{"formula": "GeO3Sn", "sg": "P-31m, #162", "xc": "rev-vdW-DF2", "photon energy at which the absorption coefficient reaches 10 μm⁻¹ [eV]": 1.422, "reflectivity R(λ = 589 nm) [%]": 19.00, "n(589 nm)": 2.505, "k at 589 nm": 0.293, "n(193 nm)": 2.079, "k at 193 nm": 1.088}
{"formula": "Cl6IRb", "sg": "R-3m, #166", "xc": "r2SCAN", "photon energy at which the absorption coefficient reaches 10 μm⁻¹ [eV]": 2.325, "n(589 nm)": 2.971, "n(193 nm)": 0.758, "k at 193 nm": 0.000}
{"formula": "BiBrPo", "sg": "P3m1, #156", "case": "uniaxially strained by +2% along [11-20]", "xc": "rev-vdW-DF2", "photon energy at which the absorption coefficient reaches 10 μm⁻¹ [eV]": 1.540, "reflectivity R(λ = 589 nm) [%]": 49.07, "n(589 nm)": 4.973, "k at 589 nm": 1.839, "n(193 nm)": 0.738, "k at 193 nm": 0.844}
{"formula": "Ag2Rb2Se4Zr", "sg": "C222, #21", "xc": "TASK", "photon energy at which the absorption coefficient reaches 10 μm⁻¹ [eV]": 3.496, "reflectivity R(λ = 589 nm) [%]": 14.52, "n(589 nm)": 2.231, "k at 589 nm": 0.000, "n(193 nm)": 1.851, "k at 193 nm": 0.784}
{"formula": "cubic O3PbZr", "xc": "PBEsol", "photon energy at which the absorption coefficient reaches 10 μm⁻¹ [eV]": 3.193, "reflectivity R(λ = 589 nm) [%]": 24.11, "n(589 nm)": 2.930, "k at 589 nm": 0.000, "n(193 nm)": 2.215, "k at 193 nm": 2.187, "experiment": "O3PbZr (Pbam): refractive index = 2.16 (at 589 nm, least principal value)"}
{"formula": "AgBr6MnSnTl", "sg": "R3, #146", "xc": "r2SCAN", "photon energy at which the absorption coefficient reaches 10 μm⁻¹ [eV]": 3.041, "reflectivity R(λ = 589 nm) [%]": 17.20, "n(589 nm)": 2.417, "k at 589 nm": 0.000, "n(193 nm)": 1.706, "k at 193 nm": 1.393}
{"formula": "CrO6Sr2Ta", "sg": "P4/mcc, #124", "xc": "PBEsol", "remark": "not the ground state", "photon energy at which the absorption coefficient reaches 10 μm⁻¹ [eV]": 2.219, "reflectivity R(λ = 589 nm) [%]": 25.11, "n(589 nm)": 2.990, "k at 589 nm": 0.224, "n(193 nm)": 1.769, "k at 193 nm": 1.231}
{"formula": "α-SnSe", "sg": "Pnma", "xc": "HSE06", "photon energy at which the absorption coefficient reaches 10 μm⁻¹ [eV]": 1.779, "reflectivity R(λ = 589 nm) [%]": 46.05, "n(589 nm)": 4.979, "k at 589 nm": 1.079, "n(193 nm)": 1.218, "k at 193 nm": 2.486, "experiment": "refractive index = 3.8 (at 589 nm)"}
{"formula": "AlFe2GaHf2Ir2", "sg": "P-4m2, #115", "xc": "mTASK", "photon energy at which the absorption coefficient reaches 10 μm⁻¹ [eV]": 1.232, "reflectivity R(λ = 589 nm) [%]": 51.39, "n(589 nm)": 4.593, "k at 589 nm": 2.552, "n(193 nm)": 2.053, "k at 193 nm": 2.576}
{"formula": "beta-PbO", "sg": "Pbcm", "case": "+2% uniaxial strain along [010], other dimensions held", "xc": "HSE06", "photon energy at which the absorption coefficient reaches 10 μm⁻¹ [eV]": 3.522, "reflectivity R(λ = 589 nm) [%]": 17.91, "n(589 nm)": 2.467, "k at 589 nm": 0.000, "n(193 nm)": 1.889, "k at 193 nm": 1.435, "experiment": "unstrained PbO (Pbcm): refractive index = 2.61 (mineral optics)"}
{"formula": "coesite (SiO2)", "sg": "C2/c", "case": "+2% biaxial strain in the (100) plane, other dimensions held", "xc": "GW (G0W0 from r2SCAN)", "photon energy at which the absorption coefficient reaches 10 μm⁻¹ [eV]": 10.47, "reflectivity R(λ = 589 nm) [%]": 3.981, "n(589 nm)": 1.498, "k at 589 nm": 0.000, "n(193 nm)": 1.571, "k at 193 nm": 0.000, "experiment": "unstrained SiO2 (coesite, monoclinic, C2/c): refractive index = 1.599 (at 589 nm)"}
{"formula": "Pb2GeO4", "sg": "I4/mmm", "xc": "r2SCAN", "photon energy at which the absorption coefficient reaches 10 μm⁻¹ [eV]": 3.346, "reflectivity R(λ = 589 nm) [%]": 21.04, "n(589 nm)": 2.695, "k at 589 nm": 0.000, "n(193 nm)": 2.661, "k at 193 nm": 1.640}